Computed values

Compound; Space group; System; Functional; Remark; Average volume per atom [Å3/atom]; measured
CdSnAsSb; I2_12_12_1, no. 24; -; hybrid DFT (HSE06); -; 31.4; -
V-Au compound V8Au; I4/mmm, no. 139; -2% biaxial strain in the (001) plane; DFT (PBEsol); -; 13.1; -
MoSi2C3; I-4m2, no. 119; -; DFT (r2SCAN); -; 11.3; -
C16 Zr2Ni; I4/mcm; -; DFT (PBEsol); -; 17.7; volume 18.32 Å³/atom (diffraction)
La2CoSi (lanthanum cobalt silicide); R3m, no. 160; -; BEEF-vdW; -; 27.7; -
CrSeTe; P3m1, no. 156; -; r²SCAN+rVV10; -; 23.3; -
Cd3Mg2STe4; R3m, no. 160; -; hybrid DFT (HSE06); -; 32.5; -
SnGeO2; Pc, no. 7; -; DFT-LDA; -; 16.0; -
Ba4N2HCl; R-3m; -; DFT (PBEsol); -; 24.9; -
Cd2SeTe; R3m; +2% uniaxial strain along [0001]; DFT (r2SCAN); -; 32.3; -
Na2ClBr; P-4m2, no. 115; -; hybrid DFT (HSE06); -; 32.7; -
BrCl; Cmcm, no. 63; -0.5% biaxial strain in the (100) plane; r²SCAN+D3(BJ); doubtful: it relaxed to a cell whose proportions differ from the given one's by over 8%; 28.8; -
In-Ga-Bi compound InGaBi2; I-42d, no. 122; -; PET-MAD-S 1.6 (machine-learned potential); -; 35.1; -
Mg-Sc-Ti compound MgSc2Ti; Cmmm, no. 65; -; hybrid DFT (HSE06); -; 22.2; -
KRh2P2 (potassium rhodium phosphide); I4/mmm, no. 139; -; hybrid DFT (HSE06); -; 20.0; volume 19.59 Å³/atom (diffraction)
ZnBiS2I; C2/m, no. 12; -; DFT (r2SCAN); -; 25.2; -